We ran rSCAN on zinc-blende GaSb [F-43m] and found that its E_f is -0.24 eV atom⁻¹. When GaSb (F-43m) is measured, the formation enthalpy is -41.9 kJ/mol, or -0.217 eV per atom.
We ran HSE06@PBE on a sheet of BSb and found that its theoretical minimum direct band gap is 0.597 eV.
When orthorhombic ordered Mg0.25Cd0.75Se [Amm2] ([100] axis strained uniaxially by -3%) is calculated with DFT-PBE, the theoretical minimum direct band gap is 0.765 eV.
We ran DFT-PBE on tetragonal ordered W0.75Mo0.25O3 [P4/mmm] (+1% (110) biaxial strain) and found that its theoretical minimum direct band gap is 0.253 eV.